DFT results

Compound; Space group; Case; lab value; Theory; Remark; Result
Al2AsN; Cm, no. 8; under biaxial strain of +1% in the (010) plane; -; revTPSS; -; density of states within about 0.2 eV of the Fermi level 0.051 states/eV per atom
Ru3PtPdNi; Pmm2, no. 25; under biaxial strain of +2% in the (001) plane; -; rSCAN; -; density of states within about 0.2 eV of the Fermi level 1.474 states/eV per atom
ordered Ta0.5Nb0.5C; P-6m2, no. 187; -; -; WC; -; "density of states within about 0.2 eV of the Fermi level 0.450 states/eV per atom; mean Fermi velocity 5.878 10⁵ m/s"
AgPd2Sb2; P-3m1, no. 164; at 2 gigapascals; -; LDA; -; density of states within about 0.2 eV of the Fermi level 0.410 states/eV per atom
TiMoSe4; P-6m2, no. 187; +0.75% [0001] uniaxial strain; -; PBE+D3(BJ); -; "density of states within about 0.2 eV of the Fermi level 0.224 states/eV per atom; energy relative to the unstrained cell 0.163 meV/atom; uniaxial stress, positive in tension 0.377 GPa"
ordered K0.5Na0.5TaS3; P4/mmm, no. 123; -; -; GGA-PBEsol; doubtful; density of states within about 0.2 eV of the Fermi level 0.304 states/eV per atom
ordered Sn0.375Si0.625; R3m, no. 160; -; -; LDA; doubtful; density of states within about 0.2 eV of the Fermi level 0.029 states/eV per atom
face-centered cubic Co; -; -; Co (cubic close-packed (fcc), nanocrystalline, Fm-3m): ordered moment = 1.8 μB (film, 21.6 nm, for Co, 300 K, SQUID magnetometry); r²SCAN; -; "density of states within about 0.2 eV of the Fermi level 0.649 states/eV per atom; mean Fermi velocity 5.538 10⁵ m/s; spin polarisation near the Fermi level -61.74 %; largest spin moment on one atom 2.015 μB"
Ni4Si3Ge; Pm; -2.4% biaxial strain in the (010) plane; -; GGA-PBE; -; "density of states within about 0.2 eV of the Fermi level 0.267 states/eV per atom; mean in-plane stress, positive in tension -3.812 GPa"
Co2TlS2; I4/mmm, no. 139; -; ordered moment = 0.82 μB (for Co, saturated moment per Co); GGA-PBEsol; -; "density of states within about 0.2 eV of the Fermi level 0.646 states/eV per atom; spin polarisation near the Fermi level 26.33 %; largest spin moment on one atom 0.751 μB"
MoVS3Te; -; 2D sheet, both in-plane lattice constants changed by +2.4%; -; r²SCAN; -; "density of states within about 0.2 eV of the Fermi level 0.333 states/eV per atom; spin polarisation near the Fermi level -19.71 %; largest spin moment on one atom 0.613 μB"
TiTaCSi; R3m; -; -; LDA; -; "density of states within about 0.2 eV of the Fermi level 0.607 states/eV per atom; mean Fermi velocity 4.264 10⁵ m/s"
ordered HfSe0.25S0.75Te; -; 2D sheet, both in-plane lattice constants changed by +2%; -; GGA-PBEsol; doubtful; density of states within about 0.2 eV of the Fermi level 0.139 states/eV per atom
HfCoSi4; Amm2, no. 38; at 4 gigapascals; -; GGA-PBE; -; density of states within about 0.2 eV of the Fermi level 0.510 states/eV per atom
Mo2GeO2; -; 2D sheet; -; AM05; -; density of states within about 0.2 eV of the Fermi level 1.026 states/eV per atom
Ag4CuInSn2; Pm, no. 6; under biaxial strain of -2% in the (010) plane; -; GGA-PBE; -; "density of states within about 0.2 eV of the Fermi level 0.321 states/eV per atom; mean in-plane stress, positive in tension -1.432 GPa"
GeSb2Te4; R-3m, no. 166; (0001) plane strained biaxially by +2.4%, remaining dimensions unchanged; -; GGA-PBEsol; doubtful; density of states within about 0.2 eV of the Fermi level 0.335 states/eV per atom
zincblende Sn0.5Ge0.5; -; -; -; GGA-PBE; -; "density of states within about 0.2 eV of the Fermi level 0.059 states/eV per atom; energy relative to the Imm2 structure -33.82 meV/atom"
BaMnWSiO6; F-43m, no. 216; -; -; GGA-PBEsol; -; "density of states within about 0.2 eV of the Fermi level 0.435 states/eV per atom; spin polarisation near the Fermi level 8.22 %; largest spin moment on one atom 3.727 μB"
Ag4In; P-6m2; +1.2% biaxial strain in the (0001) plane; -; GGA-PBEsol; doubtful; density of states within about 0.2 eV of the Fermi level 0.253 states/eV per atom
L12 Pd3Au; -; under biaxial strain of +2% in the (110) plane; -; RPBE; -; density of states within about 0.2 eV of the Fermi level 1.305 states/eV per atom
HfN; P63/mmc; -; -; rev-vdW-DF2; -; "density of states within about 0.2 eV of the Fermi level 0.331 states/eV per atom; mean Fermi velocity 5.980 10⁵ m/s"
ordered NiGe0.5Si0.5; P21, no. 4; -; -; GGA-PBE; -; density of states within about 0.2 eV of the Fermi level 0.406 states/eV per atom
BP; P63/mmc, no. 194; -; -; LDA; -; "density of states within about 0.2 eV of the Fermi level 0.264 states/eV per atom; mean Fermi velocity 10.37 10⁵ m/s"